Calculated properties

HSE06@PBE gives tetragonal CsRbF2 (space group P4/mmm) a calculated electronic band gap of 7.23 eV.
PET-OMat-S+D3(BJ) (machine-learned potential) predicts that rhombohedral BiSbSeTe2 (space group R3m) has a Hill shear modulus of 21.66 GPa, an isotropic Young's modulus in the Voigt–Reuss–Hill (VRH) scheme of 55.59 GPa, a second-order elastic constant C11 of 81.17 GPa, a second-order elastic constant C12 of 25.38 GPa, a second-order elastic constant C13 of 32.36 GPa and a second-order elastic constant C33 of 49.72 GPa.
revPBE predicts that tetragonal VNbO4 (space group P-4m2) (pressure: 6 GPa) has a total magnetic moment per atom of 0.33 Bohr magnetons per atom.
r2SCAN predicts that RuNi3Ge4 (space group Pm) (remark: doubtful: it includes the strain energy of another functional's geometry) has a heat of formation of -0.28 eV/atom.
PBEsol+D3(BJ) gives LiCu2 (space group P-3m1) (on the lattice of LiAg2) a calculated electronic band gap of 0.00 eV.
PET-OMat-S (machine-learned potential) gives HfSnO4 (space group P21/m) (-1% biaxial strain in the (010) plane) a strain energy per atom of 1.898 meV atom⁻¹ and an average in-plane stress (tensile positive) of -2.578 GPa.
PBE predicts that 3C-Ag (+3.6% [110] uniaxial strain) (remark: doubtful: the differences between the cells may be largely numerical noise or rounding) has a mean density of states in a window of roughly ±0.2 eV centred on EF of 0.280 states/eV per atom and an average Fermi velocity of 13.86 10⁵ m/s.
PBEsol gives rhombohedral MnCdTe2 (space group R3m) (pressure: 2 GPa) (remark: not the ground state) a largest atomic spin magnetic moment of 4.225 Bohr magnetons.
HSEsol predicts that a 2D form of HfSSe has an E_vac − E_VBM of 6.25 eV.
PBEsol predicts that monoclinic Sr2HfZrO6 (space group C2/m) has a cell length a of 9.970 Å, a lattice constant b of 5.779 Å, a lattice parameter c of 5.799 Å, a ρ of 6.605 g/cc and a mean distance to the closest neighbouring atom of 2.156 Å.
MACE-MPA-0 (machine-learned potential) gives tetragonal Fe2Co3Ni3 (space group P4mm) ((001)-plane biaxial strain: +1.5%) a strain energy per atom of 2.833 meV atom⁻¹ and an average in-plane stress (tensile positive) of 2.530 GPa.
SevenNet-l3i5 (machine-learned potential) gives tetragonal NaLaHf2O6 (space group P4/mmm) an incompressibility of 170 GPa.
MACE-MPA-0 (machine-learned potential) predicts that LaMnSi2 (space group P4/mmm) has a heat of formation of -0.26 eV/atom.
PBEsol gives monoclinic GeSn2N4 (space group Pm) a calculated electronic band gap of 0.48 eV.
r2SCAN gives orthorhombic NiAl2 (space group Immm) a mean density of states in a window of roughly ±0.2 eV centred on EF of 0.268 states/eV per atom and an average Fermi velocity of 7.415 10⁵ m/s.
PBEsol predicts that trigonal Hf3Ta2Se8Te2 (space group P3m1) has a mean density of states in a window of roughly ±0.4 eV centred on EF of 0.376 states/eV per atom.
PET-MAD-S 1.6+D3(BJ) (machine-learned potential) gives Sb2Te3 (space group R-3m) (-1% biaxial strain in the (0001) plane) a strain energy per atom of 1.267 meV atom⁻¹ and an average in-plane stress (tensile positive) of -0.644 GPa.
SCAN predicts that NaCuMgTe2 (space group P-4m2) has a direction-averaged hole mass mh (harmonic mean) of 0.439 m0.
PBE predicts that monoclinic MnFeCoNi (space group P2/m) ((001)-plane biaxial strain: -0.75%) has a mean atomic volume of 10.9 Å³ per atom.
PBE+D3(BJ) gives rhombohedral AuVO2 (space group R-3m) a mean density of states in a window of roughly ±0.2 eV centred on EF of 0.400 states/eV per atom, an average Fermi velocity of 3.095 10⁵ m/s, a spin polarisation of the electronic states near the Fermi level of 75.24 % and a largest atomic spin magnetic moment of 0.970 Bohr magnetons.
PBEsol gives orthorhombic SnS (space group Pnma) (+2% [001] uniaxial strain) a maximum distance from Sn to its first-shell neighbors of 2.663 Å and a mean lateral strain ε_lat of -0.593 %.
PBE gives rhombohedral LiBiSbCl (space group R3m) (pressure: 1 GPa) a mean atomic volume of 32.1 Å³ per atom.
PBEsol gives Ba3TaTi2O9 (space group Cmmm) (-0.5% uniaxial strain along [001]) a maximum distance from Ti to its first-shell neighbors of 2.048 Å and a mean lateral strain ε_lat of 0.129 %.
SevenNet-0 (machine-learned potential) gives orthorhombic MnSiO4 (space group Cmmm) ((001)-plane biaxial strain: -0.5%) a strain energy per atom of 0.548 meV atom⁻¹ and an average in-plane stress (tensile positive) of -2.010 GPa.
revPBE predicts that beta-LiPb (space group Pm-3m) (-2.4% [110] uniaxial strain) has a mean atomic volume of 23.4 Å³ per atom. Measurements on unstrained LiPb (Pm-3m) find a volume of 21.84 Å³/atom (diffraction).
PBEsol predicts that trigonal ScAl5N6 (space group P3m1) has a ρ of 3.296 g/cc, a mean distance to the closest neighbouring atom of 1.908 Å, a cell length a of 3.141 Å, a lattice parameter c of 15.56 Å and an average Sc-site bond length (4 nearest neighbors) of 2.038 Å.
PBEsol gives C15 YAl2 ((001)-plane biaxial strain: +1%) a mean density of states in a window of roughly ±0.2 eV centred on EF of 0.596 states/eV per atom, a strain energy per atom of 2.297 meV atom⁻¹ and an average in-plane stress (tensile positive) of 1.960 GPa.
PBE+D3(BJ) predicts that trigonal WMoS3Se (space group P3m1) (+6.75% [1-100]/[11-20] shear strain) has a strain energy per atom of 22.87 meV atom⁻¹ and a shearing stress of 6.014 GPa.
HSE06@PBE gives TlInBi2F8 (space group Cm) (+1% uniaxial strain along [100], other dimensions held) a calculated direct gap Eg,dir of 4.593 eV.
LDA predicts that Al2SbAs (space group P-4m2) has an incompressibility of 64 GPa.
PBE predicts that hexagonal Cr2CN (space group P-6m2) (-3% [0001] uniaxial strain) has a mean atomic volume of 8.1 Å³ per atom.
GW (G0W0 from PBE) predicts that hexagonal BN (+3.38% [1-100]/[11-20] shear strain) has a calculated direct gap Eg,dir of 5.094 eV. As measured, BN (hexagonal (layered), P63/mmc) has a smallest direct gap of 6.42 eV (film, 300 K, photocurrent excitation spectroscopy).